Q: What does DFT (r2SCAN) give for Cu(Sn) in romarchite (tin monoxide) (under -0.75% of biaxial strain in the (001) plane, 1 in 16)?
A: The DOS within ~0.4 eV of EF is 0.091 states/eV per atom, the spin polarisation of the electronic states near the Fermi level is -45.08 %, the total magnetization of the cell is 0.908 μ_B and the maximum local spin moment is 0.585 μ_B.

Task: estimate the r2SCAN+rVV10 result for Ta(Ti) in tetragonal CoTiZrSi2 [I-4m2] (11.1% Ta).
Answer: DOS within ~0.4 eV of EF 0.574 states/eV per atom, spin polarisation of the electronic states near the Fermi level 32.67 %, total magnetization of the cell 15.37 μ_B and maximum local spin moment 1.296 μ_B

Q: What does DFT (PBEsol) give for trigonal NbTaC2 [P-3m1]?
A: The DOS within ~0.4 eV of EF is 0.220 states/eV per atom.

Q: What does vdW-DF2 give for tetragonal MnCaSi [P4/nmm]?
A: The DOS within ~0.4 eV of EF is 0.746 states/eV per atom, the spin polarisation of the electronic states near the Fermi level is -16.51 % and the maximum local spin moment is 2.040 μ_B.
Experimentally, it has an ordered moment of 3.27 μB (powder, for Mn, neutron diffraction).

Task: estimate the DFT (PBEsol) result for Cd(Pd) in ThCr2Si2-type Pd2LaAs2 (1 in 10).
Answer: DOS within ~0.4 eV of EF 0.392 states/eV per atom

Q: What does DFT (PBE) give for neutral O(i) in trigonal Nb2TaHf3C6 [P-3m1] (36-atom cell)?
A: The DOS within ~0.4 eV of EF is 0.290 states/eV per atom.

Task: estimate the SCAN result for rhombohedral tetratin triphosphide [R-3m] (remark: doubtful).
Answer: DOS within ~0.4 eV of EF 0.289 states/eV per atom

Task: estimate the DFT-LDA result for neutral V(Ge) in orthorhombic Pt4GeSi3 [Pmn21] (32-atom cell).
Answer: DOS within ~0.4 eV of EF 0.242 states/eV per atom

Task: estimate the DFT (PBEsol) result for a neutral H interstitial in EuO [Fm-3m] (32-atom cell) (remark: doubtful).
Answer: DOS within ~0.4 eV of EF 0.833 states/eV per atom and spin polarisation of the electronic states near the Fermi level 82.78 %

Q: What does DFT (PBEsol) give for trigonal NbTiB4 [P-3m1]?
A: The DOS within ~0.4 eV of EF is 0.249 states/eV per atom.

Q: What does DFT (PBEsol) give for Cu substituting for Ni in LuNi2B2C [I4/mmm] (10% Cu) (remark: doubtful: the average over energy may be far from the value at the Fermi level itself, and can even change the other way)?
A: The DOS within ~0.4 eV of EF is 0.419 states/eV per atom.

Q: What does DFT-LDA give for neutral V(Cu) (next to 8 Al, 5 Cu and 1 Ir) in orthorhombic Al6Cu5Ir [Pmmm] (24-atom cell)?
A: The DOS within ~0.4 eV of EF is 0.250 states/eV per atom.

Q: What does DFT (PBE) give for P substituting for N (next to 1 Mo and 3 W) in WMoN2 [P3m1] (1 in 18)?
A: The DOS within ~0.4 eV of EF is 0.641 states/eV per atom.

Task: estimate the DFT (r2SCAN) result for Nb(Ta) (site 2 of 3) in monoclinic Ta2HfC3 [P2/m] (25% Nb).
Answer: DOS within ~0.4 eV of EF 0.272 states/eV per atom

Q: What does DFT (r2SCAN) give for In(Ta) (site 2 of 4) in trigonal TaSiC2 [P3m1] (8.33% In)?
A: The DOS within ~0.4 eV of EF is 0.213 states/eV per atom.

Task: estimate the WC result for B substituting for C in TaC [I4/mmm] (under -1.6% of biaxial strain in the (001) plane, 1 in 16).
Answer: DOS within ~0.4 eV of EF 0.317 states/eV per atom

Task: estimate the PW91 result for neutral V(Se) (next to 1 Hf and 2 Zr) in a sheet of TaZrHfSe6 (27-atom cell).
Answer: DOS within ~0.4 eV of EF 0.398 states/eV per atom

Task: estimate the rev-vdW-DF2 result for half-Heusler CoNbSb [F-43m].
Answer: DOS within ~0.4 eV of EF 1.255 states/eV per atom

Task: estimate the DFT (PBE) result for Nb3Sb [P42/mmc] (under -1.6% of biaxial strain in the (001) plane) (remark: doubtful).
Answer: DOS within ~0.4 eV of EF 0.573 states/eV per atom

Q: What does DFT (PBEsol) give for neutral V(Ru) in tetragonal HgRu2Si [P4/mmm] (32-atom cell)?
A: The DOS within ~0.4 eV of EF is 0.841 states/eV per atom.

Task: estimate the DFT (PBEsol) result for monoclinic AuAlGa4In2Sb8 [Cm].
Answer: DOS within ~0.4 eV of EF 0.237 states/eV per atom

Q: What does DFT (PBEsol) give for Nb2Ru3Co3 [P-4m2]?
A: The DOS within ~0.4 eV of EF is 1.080 states/eV per atom.

Task: estimate the DFT (PBEsol) result for monoclinic Bi4Hg2Sr3Ba [Cm].
Answer: DOS within ~0.4 eV of EF 0.244 states/eV per atom and mixing energy relative to Ba2HgBi2 and Sr2HgBi2 in the Ibam structure 5.922 meV atom⁻¹

Q: What does PBE+D3(BJ) give for As(S) (site 2 of 2) in monoclinic Hf2SSeTe2 [Cm] (1 in 4)?
A: The DOS within ~0.4 eV of EF is 0.236 states/eV per atom.